crystal; symmetry; system; measured; functional; remark; result
orthorhombic Cs2Zn3GeAs4; No. 21; at the lattice parameters of Rb2Zn3GeAs4; -; PBEsol; -; computed Eg 0.00 eV
trigonal ordered Ga0.5Al0.5P; No. 156; -; -; PBE; -; volume per atom 21.1 A^3/atom
hexagonal NbSiC2; No. 186; -; -; PBE; -; volume per atom 12.4 A^3/atom
Li3SbS4; P-43m; -; -; r2SCAN; -; "isotropic shear modulus μ (Hill approximation) 6.01 GPa; Young's modulus (Voigt–Reuss–Hill average) 14.95 GPa; C11 25.01 GPa; C12 2.06 GPa; C44 3.78 GPa"
rhombohedral ordered In0.5GaAl0.5O3; No. 146; ε = +3% along [1-100], all other strain components zero; -; PBEsol; -; "strain energy Es 9.255 meV per atom; applied uniaxial stress (σ > 0 for tension) 9.868 GPa"
2H-AgCoO2; -; (0001) biaxial strain, ε = +0.75%; -; PBEsol; without LO-TO splitting; highest-frequency Γ mode without LO–TO splitting 644 cm-1
tetragonal V4Zn5; No. 139; -; -; LDA (VWN); -; computed Eg 0.00 eV
tetragonal MgCd2Mn3Te6; No. 123; -; -; PBEsol; -; "average DOS within approximately ±0.4 eV of the Fermi level 0.369 states/eV per atom; spin polarisation near the Fermi level -1.82 %; largest on-site spin moment 4.115 μB"
sinoite (Si2N2O); -; -; volume = 11.82 Å³/atom (diffraction); PET-OMat-S (machine-learned potential); -; volume per atom 12.2 A^3/atom
β-Ag3VO4; -; -; -; r2SCAN+SOC; -; hole effective mass mh* harmonically averaged over directions 1.592 m_e
monoclinic GeSi8C3; No. 8; -; -; LAK; -; average DOS within approximately ±0.4 eV of the Fermi level 0.078 states/eV per atom
ErZn5; P6/mmm; -1.5% uniaxial strain along [0001]; -; PBEsol; doubtful; average DOS within approximately ±0.2 eV of the Fermi level 2.961 states/eV per atom
orthorhombic Sc3MnO6; No. 36; -; -; PBE+U; -; "lattice parameter along the a axis 8.444 Å; unit-cell edge length b 10.35 Å; c lattice constant 5.198 Å"
WMoO6; -; sheet, +1.2% uniaxial strain along a shortest lattice vector; -; PBE; -; "strain energy Es 1.154 meV per atom; uniaxial stress (tension positive) 1.997 N/m"
SnSSe; -; atomically thin sheet; -; PBEsol; -; me* 0.33 m_e
monoclinic Pd2Au3Ag; No. 12; (001) biaxial strain, ε = +1%; -; r2SCAN; doubtful: two programs disagree under PBEsol; strain energy Es 2.037 meV per atom
cubic Cs2RbBiF6; No. 225; -; -; PBE; without LO-TO splitting; highest-frequency Γ mode without LO–TO splitting 440 cm-1
rhombohedral ordered Cd0.8Zn0.2S0.4Te0.6; No. 160; -; -; SCAN; -; hole effective mass mh* harmonically averaged over directions 0.197 m_e
hexagonal HfRuP; -; -; -; PBEsol; -; volume per atom 14.6 A^3/atom
rhombohedral AuInNI; No. 160; -; -; rev-vdW-DF2; -; ΔEf 0.37 eV per atom
rhombohedral AlZnInO4; No. 160; -; -; PBE; -; volume per atom 11.7 A^3/atom
rock-salt NbC; No. 225; -; bulk modulus = 296 GPa; PBEsol; -; bulk modulus K 322 GPa
monoclinic Y3Sc2InN6; No. 10; +1.5% [100] uniaxial strain; -; PET-OMat-S+D3(BJ) (machine-learned potential); -; "strain energy Es 2.442 meV per atom; applied uniaxial stress (σ > 0 for tension) 4.012 GPa"
rhombohedral ordered Ge0.6Si0.4; No. 160; (0001) biaxial strain, ε = -2.4%; -; LDA; -; computed min. direct gap 0.548 eV